VMoS₄ [P6̄m2, no. 187] by DFT (LDA) => density of states within about 0.2 eV of the Fermi level 0.514 states/eV per atom, largest spin moment on one atom 0.000 μB
Al₃P₂Sb [P3m1, no. 156] by DFT-PBE (remark: doubtful) => mean electronic relative permittivity 9.609, long-wavelength refractive index (mean over directions) 3.100
Al₅P₃As₂ [Imm2, no. 44] by DFT-PBEsol => formation energy -0.52 eV/atom
MgNi2P [Pnma] by AM05 => theoretical band gap 0.00 eV
NbCo2Al [P4/mmm] by DFT-PBEsol => volume 12.4 Å³/atom
3C-carborundum [F4̄3m, no. 216], +3% uniaxial strain along [110] by DFT-PBEsol => density 3.152 g/cm³, mean distance to the nearest neighbour 1.889 Å, shortest distance from C to its first shell of neighbours 1.889 Å, longest distance from C to its first shell of neighbours 1.912 Å, mean transverse strain -0.480 % [experimental value: unstrained SiC (β, F-43m): density = 3.2 g/cm³ (powder)]
SrMg2Al2 [Cm] by DFT-PBE => mean distance from the Sr site to its 18 nearest neighbours 3.765 Å
InGaPSb [P3m1], at 3 GPa by DFT-PBEsol => lowest optical phonon at the zone centre (negative if imaginary) 34.25 cm⁻¹
MnCrMg₂F₁₀ [P2₁/c, no. 14] by DFT (r2SCAN) => largest spin moment on one atom 3.750 μB
Sr2ZrPbO6 [C2/m] by DFT-PBE => mean distance from the Pb site to its 6 nearest neighbours 2.188 Å
vanadium(IV) telluride (VTe₂), 2D sheet by DFT (LDA) => largest spin moment on one atom 0.659 μB
CdCoF4 [Cmmm] by vdW-DF-cx => volume 13.6 Å³/atom
trigonal tellurium by WC => volume 31.9 Å³/atom [experimental value: volume = 34.00 Å³/atom (diffraction)]
Ga₄Se₃S, 2D sheet, +1% biaxial strain in its plane by DFT-PBEsol => mean distance to the nearest neighbour 2.416 Å, height between the outermost atoms 4.831 Å, shortest distance from S to its first shell of neighbours 2.372 Å, longest distance from S to its first shell of neighbours 2.372 Å
LiNa₅F₆ [P3̄m1, no. 164] by SevenNet-0 (machine-learned potential) => formation energy -2.72 eV/atom
O3-type sodium cobalt oxide, at 20 GPa by GW (G0W0 from PBE) => theoretical band gap 2.16 eV
alpha-MoSi2 [I4/mmm] by DFT-PBEsol => lattice constant a 3.189 Å, lattice constant c 7.817 Å, density 6.356 g/cm³, mean distance to the nearest neighbour 2.585 Å [experimental value: a = 3.2, c = 7.88 Å (tetragonal), density = 6.24 g/cm³ (tetragonal, X-ray density)]
NiPd₂CoGe₄ [Pm, no. 6], -1% biaxial strain in the (001) plane by MACE-MPA-0 (machine-learned potential) => volume 14.8 Å³/atom
MgHgS2 [R3m] by HSE06@PBE => theoretical smallest direct gap 1.682 eV
alpha-LiSiNO, -2.4% uniaxial strain along [010] by PBE+D3 => electron effective mass 0.49 m_e
TaZrHf₂Se₈ [P2/m, no. 10], -0.5% uniaxial strain along [010] by r2SCAN+D3(BJ) => longest distance from Ta to its first shell of neighbours 2.620 Å
Pt₂MoSi₃ [Pmc2₁, no. 26], +2% biaxial strain in the (001) plane, other dimensions held by PET-OMAD-S (machine-learned potential) => energy relative to the unstrained cell 16.22 meV/atom, mean in-plane stress, positive in tension 8.515 GPa
Mo₃Ni [R3̄m, no. 166] by DFT-PBE => density of states within about 0.4 eV of the Fermi level 1.349 states/eV per atom
zinc-blende ZnS [F-43m] by hybrid DFT (HSE06) => theoretical smallest direct gap 3.317 eV [experimental value: band gap = 3.6 eV (sphalerite, at Γ)]